At the TPSS level, B5N2P2As (I-4m2) (remark: doubtful: the gap is so narrow that the bands may be inverted) shows a hole effective mass (harmonic mean over directions) of 0.262 m_e.
According to r2SCAN meta-GGA, cobalt monoboride (CoB) (Pnma) ((001) plane strained biaxially by +1.6%) has an atomic volume of 7.7 Å^3/atom. As measured, unstrained CoB (Pnma) has a volume of 7.86 Å³/atom (diffraction).
According to HSE06 hybrid DFT, LuIn3O4F4 (P1) has a computed band-gap energy of 3.16 eV.
At the DFT-LDA level, ordered HfSi<sub>0.25</sub>Ge<sub>0.75</sub> (Pm) (remark: doubtful: it includes the strain energy of another functional's geometry) shows an E<sub>form</sub> of -0.77 eV/atom.
According to GFN1-xTB (tight binding), Al3InGa2As2P4 (C2) has a polycrystalline shear modulus in the Voigt-Reuss-Hill approximation of 30.15 GPa, a Young's modulus (Voigt–Reuss–Hill average) of 78.85 GPa, a maximum zone-centre phonon frequency ω<sub>max</sub> of the modelled cell of 406.0 1/cm, a mixing enthalpy with respect to I-4m2 In<sub>2</sub>GaAsP<sub>2</sub> and I-4m2 Al<sub>2</sub>GaAsP<sub>2</sub> of -85.74 meV per atom, a VRH Poisson's ratio of 0.308 and a H<sub>V</sub> (empirical estimate) of 4.553 GPa.
At the r2SCAN meta-GGA level, Ba<sub>3</sub>SSe<sub>2</sub> (Immm) (remark: doubtful) shows a CBM effective mass of 0.43 m_e.
At the HSE06 hybrid DFT level, ordered ZnSe<sub>0.5</sub>Te<sub>0.5</sub> (P-4m2) shows a computed band-gap energy of 1.96 eV. In experiments on ZnSe0.5Te0.5 (alloy, F-43m), the band gap is 2.3 eV.
At the r2SCAN meta-GGA level, Fe<sub>3</sub>PbSb<sub>2</sub> (P-6m2) shows a lowest optical phonon frequency at Γ (imaginary shown as negative) of 68.49 1/cm.
At the r2SCAN0 level, Na2LiInBr2Cl4 (P1) shows a computed band-gap energy of 5.72 eV.
At the r2SCAN meta-GGA level, AgCo<sub>7</sub> (P4/mmm) shows a largest local magnetic moment (spin contribution) of 1.968 μ_B.
At the PET-OMAD-S (machine-learned potential) level, Ti<sub>2</sub>Ga (Immm) shows an atomic volume of 15.7 Å^3/atom. Experimentally, Ti2Ga (P63/mmc) has a volume of 16.15 Å³/atom (diffraction).
According to vdW-DF-cx, L12 Fe<sub>3</sub>Ga has a magnetic moment of 1.71 μ_B/atom.
According to HSE06 hybrid DFT, Ca<sub>3</sub>Mg<sub>2</sub>Cu<sub>2</sub>As<sub>4</sub> (P-3m1) (remark: without LO-TO splitting) has a highest phonon wavenumber at q = 0 (without LO–TO splitting) of 299 1/cm.
At the EAM (force field) level, α-Ti (P63/mmc) (+2.4% biaxial strain in the (10-10) plane, other dimensions held) shows a lowest optical phonon frequency at Γ (imaginary shown as negative) of 141.2 1/cm.
At the DFT (PBEsol) level, Hf2RhPt3 (P4mm) shows a near-Fermi-level density of states (DOS, window half-width ≈ 0.2 eV) of 0.845 states/eV per atom, a C11 of 228.7 GPa, a C12 of 233.7 GPa, a C13 of 174.0 GPa, a C33 of 272.5 GPa and a C44 of 65.02 GPa.
According to HSE06 hybrid DFT, ZrCu<sub>2</sub>Ga (Fm-3m) has a near-Fermi-level density of states (DOS, window half-width ≈ 0.2 eV) of 0.238 states/eV per atom and a Fermi velocity averaged over the Fermi surface of 9.273 10⁵ m/s.
According to PET-OMat-S (machine-learned potential), Na<sub>2</sub>LiNbS<sub>4</sub> (P-42m) has an E<sub>form</sub> of -1.12 eV/atom.
At the DFT-LDA level, boron monoselenide (BSe) (Fm-3m) (remark: doubtful: it includes the strain energy of another functional's geometry) shows a total energy with respect to the R-3m structure of 1007 meV per atom.
According to vdW-DF-cx, ordered Hf<sub>0.25</sub>Ti<sub>0.75</sub>Zn (I4/mmm) has a lowest optical phonon frequency at Γ (imaginary shown as negative) of 78.53 1/cm.
At the PET-OMat-S (machine-learned potential) level, V<sub>4</sub>SiS<sub>8</sub> (F-43m) shows a bulk modulus of 73 GPa.
At the r2SCAN meta-GGA level, HfNbVN<sub>3</sub> (Cm) shows an electron-phonon mass enhancement parameter λ of 0.419 and an electron mean free path λ (300 K) of 3.135 nm.
According to vdW-DF3-opt2, Ta<sub>2</sub>Nb<sub>2</sub>V<sub>2</sub>AsP<sub>5</sub> (Cm) has a near-Fermi-level density of states (DOS, window half-width ≈ 0.4 eV) of 0.337 states/eV per atom.
At the r2SCAN meta-GGA level, AgCuMgSnTe<sub>4</sub> (I-4) (uniaxial [001] strain of -2%) shows an average transverse strain of 0.788 %.
At the r2SCAN meta-GGA level, NbW<sub>3</sub> (Immm) (at 8 GPa) shows an atomic volume of 15.9 Å^3/atom.
At the HISS level, B3 calcium telluride (at 1.5 GPa) shows a computed lowest direct band-gap energy E<sub>dir</sub> of 4.287 eV.
At the HSE12s level, zinc-blende GaN (F-43m) (+1.2% biaxial strain in the (110) plane) shows a computed lowest direct band-gap energy E<sub>dir</sub> of 3.006 eV. Experiment gives unstrained GaN (zincblende, F-43m) a band gap of 3.27 eV (direct).
At the LDA+U level, delafossite CuInO2 (R-3m) shows a computed band-gap energy of 0.56 eV.
At the SCAN+rVV10 level, YSc3C2S2 (P3m1) (remark: doubtful: it includes the strain energy of another functional's geometry) shows an E<sub>form</sub> of -1.56 eV/atom.
According to r2SCAN meta-GGA, Ti<sub>3</sub>WAl<sub>2</sub> (P-3m1) (remark: without LO-TO splitting) has a highest phonon wavenumber at q = 0 (without LO–TO splitting) of 381 1/cm.
At the r2SCAN+D3(BJ)-ATM level, Hg<sub>4</sub>S<sub>2</sub>SeTe (P-4m2) shows an E<sub>form</sub> of -0.22 eV/atom.
According to optB88-vdW, KMgAuSe<sub>2</sub> (P2/c) has an atomic volume of 27.4 Å^3/atom.
At the MACE-MPA-0 (machine-learned potential) level, ordered Ga<sub>0.5</sub>Al<sub>0.5</sub>P (P3m1) (uniaxial [11-20] strain of +2%) shows an E<sub>strain</sub> of 2.898 meV per atom and a longitudinal stress in uniaxial tension (+) or compression (−) of 2.199 GPa.